Simulation summary

[PBEsol+D3(BJ)] BrCl2Ga (space group C2/m, monoclinic), under 6 GPa pressure: theoretical direct band gap = 3.578 eV
[r²SCAN0] Al4NAs2Sb (space group I-42m), at 0.5 GPa: theoretical direct band gap = 2.562 eV
[HSE06+D3(BJ)] SnPtS3Se (space group Cm), +3% uniaxial strain along [001]: theoretical direct band gap = 1.747 eV, strain energy = 8.029 meV atom⁻¹, σ (uniaxial, tension positive) = 4.219 GPa
[GGA-PBEsol] SrCaMgTe3 (space group C2/c): theoretical direct band gap = 1.829 eV
[HSE] GeLu2MgO6 (space group R3, rhombohedral), -1.2% (0001) biaxial strain: theoretical direct band gap = 6.353 eV
[DD-r²SCANH] ordered Mg0.75Cd0.25O (space group C2/m, monoclinic), in the unit cell of Mg3ZnO4: theoretical direct band gap = 6.633 eV
[r²SCAN+rVV10] 3R-MoTe2 (space group R3m), at 1.5 GPa: theoretical direct band gap = 1.203 eV [experiment: MoTe2 (P63/mmc) at ambient pressure: smallest direct gap = 1.03 eV (room-temperature photoluminescence)]
[HSE] CdCl6CsTl (space group P312, trigonal), +0.75% (0001) biaxial strain: theoretical direct band gap = 3.459 eV
[HSE] Al2As3B (space group I-4m2, tetragonal), +1.5% (001) biaxial strain: theoretical direct band gap = 1.556 eV
[B3PW91] Al2CuISe3 (space group Cm, monoclinic): theoretical direct band gap = 2.724 eV
[HSE] KYLuF7 (space group Amm2): theoretical direct band gap = 8.646 eV
[r²SCAN-L] 3R-AgInO2, +0.8% (11-20) biaxial strain: theoretical direct band gap = 1.138 eV [experiment: unstrained AgInO2 (3-layer polytype, R-3m): smallest direct gap = 3.0 eV (powder, diffuse reflectance)]
[TM] K2MgSTe2Zn (space group Cm, monoclinic), in the unit cell of K2ZnCdSTe2: theoretical direct band gap = 2.188 eV
[GGA-PBEsol] Ba2GeO4 (space group I4/mmm), +1% uniaxial strain along [001]: theoretical direct band gap = 2.901 eV
[TM] Al4CN2O (space group I-42m, tetragonal), under 3 GPa pressure: theoretical direct band gap = 2.499 eV
[r²SCAN+D3(BJ)-ATM] ordered In0.8Ga0.2P0.8As0.2 (space group I-4m2, tetragonal), under 0.5 GPa pressure: theoretical direct band gap = 0.980 eV
[GW (G0W0 from r²SCAN)] weberite-type La3O7Ta (space group Cmcm, orthorhombic), ε_[100] = -0.5%, uniaxial: theoretical direct band gap = 5.409 eV [experiment: unstrained La3O7Ta (orthorhombic weberite, Cmcm): band gap = 4.6 eV]
[HSE] ordered AlP0.75As0.25 (space group Amm2, orthorhombic): theoretical direct band gap = 2.150 eV
[GGA-PBEsol] ordered In0.25Ga0.5Al0.25P (space group I-4, tetragonal): theoretical direct band gap = 1.597 eV
[DFT-LDA] CsSnGaF6 (space group P1), -3.6% uniaxial strain along [001]: theoretical direct band gap = 4.668 eV
[r²SCAN+D4] InGaP2 (space group Cm): theoretical direct band gap = 1.408 eV [experiment: Ga0.5In0.5P (alloy, F-43m): band gap = 1.98 eV]
[DD-RSH-CAM] gamma-N, under 2 GPa pressure: theoretical direct band gap = 13.51 eV [experiment: N2 (Pa-3): optical gap = 8.5 eV (film, 6 K, VUV absorption)]
[HSE03] Cd2SSe2Sn (space group P3m1, trigonal), in the unit cell of Cd2ZnSSe2: theoretical direct band gap = 1.254 eV
[PBEsol+SOC] CdMg5S4Te2 (space group P3m1, trigonal): theoretical direct band gap = 0.743 eV
[mTASK] ordered AlSCl0.5Br0.5 (space group Cm, monoclinic): theoretical direct band gap = 5.344 eV
[HISS] Br4Cs2InK (space group P2/m, monoclinic), under 4.5 GPa pressure: theoretical direct band gap = 3.818 eV
[HSE] sphalerite (SZn), -2% (111) biaxial strain: theoretical direct band gap = 3.431 eV [experiment: unstrained SZn (zinc blende, F-43m): band gap = 3.7 eV]
[LC-ωPBE] Ca2IO6Sc (space group R3, rhombohedral): theoretical direct band gap = 9.358 eV, second-order elastic constant C11 = 112.4 GPa, second-order elastic constant C12 = 175.7 GPa, second-order elastic constant C13 = 49.70 GPa, second-order elastic constant C33 = 128.6 GPa, second-order elastic constant C44 = 18.60 GPa
[HSE] Al2InP3 (space group P3m1, trigonal): theoretical direct band gap = 2.753 eV
[vdW-DF3-opt1] ordered In0.25Ga0.75P (space group P3m1, trigonal), in the unit cell of InGa3As4: theoretical direct band gap = 0.150 eV
[GGA-PBEsol] LiNaS2Zn (space group C2/c, monoclinic): theoretical direct band gap = 2.755 eV [experiment: LiNaS2Zn (alloy, P-3m1): band gap = 3.41 eV (UV-Vis transmission)]
[DD-RSH-CAM] wurtzite CdTe (space group P63mc): theoretical direct band gap = 1.777 eV [experiment: CdTe (P63mc): band gap = 1.47 eV (film, UV-Vis absorption)]